Calculated properties

YbPt2As2 [Fmmm] by PBEsol -> average volume per atom 18.8 Å³ per atom
InAlGa2O4 [No. 166], 2/2 superlattice by PBEsol -> average volume per atom 12.2 Å³ per atom
MnZrGeC [No. 187] by PBEsol -> average volume per atom 13.2 Å³ per atom
In2Co [No. 123] by vdW-DF-cx -> average volume per atom 19.2 Å³ per atom [expt.: In2Co (Fddd): volume 18.46 Å³/atom (diffraction)]
Cu2La2Ba2Se3S3 [No. 6], 1/1 superlattice by r2SCAN -> average volume per atom 27.9 Å³ per atom
B19 AuTi by HSEsol (remark: doubtful) -> average volume per atom 16.4 Å³ per atom [expt.: AuTi (Pm-3m): volume 17.23 Å³/atom (diffraction)]
cubic perovskite AlLaO3 by MACE-MPA-0 (machine-learned potential) -> average volume per atom 11.1 Å³ per atom [expt.: volume 11.08 Å³/atom (diffraction)]
Ta2CoAgCu4 [Pmm2], 1 + 1 superlattice by r2SCAN -> average volume per atom 13.5 Å³ per atom
Y5C [R-3m] by SevenNet-0 (machine-learned potential) -> average volume per atom 27.8 Å³ per atom
CoTaZr [No. 69] by PBEsol -> average volume per atom 16.1 Å³ per atom
Ni3PtMn2 [No. 123] by PBEsol -> average volume per atom 11.9 Å³ per atom
Ti2Si [No. 140] by HSE06 -> average volume per atom 15.3 Å³ per atom
PtNiPd2Si2 [No. 115], 1/1 superlattice by r2SCAN+rVV10 -> average volume per atom 13.6 Å³ per atom
TiTaSi2 [No. 11], 4/4 superlattice by r2SCAN -> average volume per atom 14.9 Å³ per atom
SrBaSe4Te2 [No. 81], 1/1 superlattice by r2SCAN -> average volume per atom 29.1 Å³ per atom
Cu3Pd2Ni2Mn [No. 123], 2/2 superlattice by PBEsol (remark: not the ground state) -> average volume per atom 12.1 Å³ per atom